Computed values

WC predicts that ZrHf2Se4Te2 [P3m1] (+2% biaxial strain in the (0001) plane) has a theoretical band gap of 0.0 eV.

HSE06@PBE predicts that beta-Ge3N4 [P6_3/m] (started as P63) has a theoretical smallest direct gap of 3.307 eV.

PBE+D3(BJ) gives ordered GaSe0.625S0.375 [P3m1] (-4.5% biaxial strain in the (0001) plane) a lattice constant a of 3.539 Å, a lattice constant c of 32.18 Å, a density of 4.989 g/cm³, a mean distance to the nearest neighbour of 2.381 Å, a shortest distance from Ga to its first shell of neighbours of 2.327 Å and a longest distance from Ga to its first shell of neighbours of 2.445 Å.

r2SCAN+D3(BJ) gives MgCdTe2 [P-4m2] a theoretical smallest direct gap of 2.082 eV.

WC predicts that Ca3Pb [Pm-3m] (remark: doubtful: the average over energy may be far from the value at the Fermi level itself, and can even change the other way) has a density of states within about 0.2 eV of the Fermi level of 0.716 states/eV per atom and a mean Fermi velocity of 1.716 10⁵ m/s.

PBEsol+D3 predicts that a nanosheet of CdF2 has an ionization energy of 8.8 eV.

r2SCAN gives TiLi4CO6 [C2] (-3% biaxial strain in the (001) plane, other dimensions held) (remark: doubtful) a mean electron effective mass of 6.68 m_e.

PBE gives ZrO2 [Pnma] a theoretical smallest direct gap of 4.261 eV. Experiment gives ZrO2 (monoclinic, P21/c) a smallest direct gap of 5.3 eV (electron energy loss spectroscopy).